Formula; Symmetry; Case; Theory; Remark; Result; experiment
ZrPtS2Se2; -; sheet, +1.5% uniaxial strain in its plane, at right angles to a shortest lattice vector; revPBE; -; me* 0.49 m_0; -
cubic lanthanum orthoferrite; Pm-3m, no. 221; -; hybrid DFT (HSE06); doubtful; max. atomic spin moment ms 4.261 μB; LaFeO3 (orthorhombic perovskite, Pnma): ordered moment 4.6 μB (for Fe)
tetragonal calcium copper oxychloride (Ca2CuO2Cl2); I4/mmm, no. 139; -; DFT-PBEsol; -; mean atomic volume 15.6 Å³ per atom; volume 15.99 Å³/atom (diffraction)
monoclinic ZrSnSiO6; P2, no. 3; -; SevenNet-l3i5 (machine-learned potential); -; mean atomic volume 20.9 Å³ per atom; -